First-principles data

| Formula | Symmetry | System | Theory | Remark | Result | expt. |
|---|---|---|---|---|---|---|
| ordered Sc0.5In0.5N | P-3m1 | - | AK13 | - | CBM effective mass 0.52 m0 | - |
| AlGa4PAs4 | R3m | (0001) plane strained biaxially by -0.75% | PET-OMat-S+D3(BJ) (machine-learned potential) | - | total energy per atom referenced to zero strain 1.250 meV atom⁻¹; half-trace of the in-plane stress tensor (compression negative) -1.207 GPa | - |
| rhombohedral perovskite potassium niobate | - | - | HSE06 hybrid DFT | without LO-TO splitting | highest phonon wavenumber at q = 0 (without LO–TO splitting) 616 cm-1 | highest zone-centre phonon 600 cm⁻¹ (A1(TO) frequency) |
| Zr2CTe | P63/mmc | in the Zr2BTe lattice | r2SCAN+SOC | - | calculated electronic band gap 0.00 eV | - |
| L12 TiAl3 | Pm-3m | +1% biaxial strain in the (001) plane | r2SCAN meta-GGA | without LO-TO splitting | highest phonon wavenumber at q = 0 (without LO–TO splitting) 355 cm-1 | - |
| Sr2PdAl3 | P-6m2 | - | DFT (PBEsol) | - | B0 46 GPa | - |
| CaAgLaGa | F-43m | - | DFT (PBEsol) | - | mean density of states in a window of roughly ±0.2 eV centred on EF 0.679 states/eV per atom; avg. Fermi velocity vF 4.219 10⁵ m/s; shear modulus (VRH average) 24.01 GPa; E_Hill 62.53 GPa; c11 72.46 GPa; c12 42.82 GPa | - |
| ZnCoI3Br | P1 | - | HSE06+D3(BJ) | - | highest spin magnetic moment among all atomic sites 2.616 μB | - |
| ordered Sr0.25Ca0.75Cl2 | Pm-3m | - | rVV10 | - | directionally averaged hole effective mass (harmonic mean) 0.972 m0; shear modulus (VRH average) 13.81 GPa; E_Hill 37.41 GPa; ω_max(Γ) of the simulation cell 232.1 cm-1; polycrystalline Poisson's ratio ν (Hill average) 0.355; polycrystalline longitudinal elastic wave velocity vl 4.832 km/s | - |
| InY2La | P4/mmm | - | MACE-MPA-0 (machine-learned potential) | - | lowest zone-center optical phonon frequency (negative if imaginary) 67.23 cm-1 | - |
| Cd2Au5Ag | I4/mmm | in the AgAu5In2 lattice | HSE06 hybrid DFT | doubtful: it relaxed to a cell whose proportions differ from the given one's by over 8% | mean density of states in a window of roughly ±0.2 eV centred on EF 0.232 states/eV per atom | - |
| Cu2SrGeSi | I4mm | in the SrAg2GeSi lattice | r2SCAN meta-GGA | - | ⟨dNN⟩ 2.706 angstrom; ⟨d⟩ from the Cu site to its 4 NNs 2.553 angstrom | - |
| Ba2Bi2O2Te3 | C2/m | on the lattice of Ba2Bi2O2Se3 | DFT (PBEsol) | doubtful | mean high-frequency relative permittivity 13.37; n∞ (orientational average) 3.656 | - |
| vanadium (V) | P6/mmm | - | DFT-LDA | - | calculated electronic band gap 0.00 eV | V (phase not stated): band gap 0 eV (metallic, no gap) |
| NiAs-type IrSn | P63/mmc | at 6 GPa | optB86b-vdW | without LO-TO splitting | highest phonon wavenumber at q = 0 (without LO–TO splitting) 187 cm-1 | - |
| lanthanum ditelluride (LaTe2) | C2/m | under uniaxial strain of +0.75% in the [100] direction | DFT (PBEsol) | doubtful | mean high-frequency relative permittivity 14.41; n∞ (orientational average) 3.797 | - |